Q: What does EAM (force field) give for cubic Laves phase ZrCo₂ (-0.8% uniaxial strain along [001])?
A: The V/N is 13.8 A^3/atom.
Experiment gives unstrained ZrCo2 (Fd-3m) a volume of 13.89 Å³/atom (diffraction).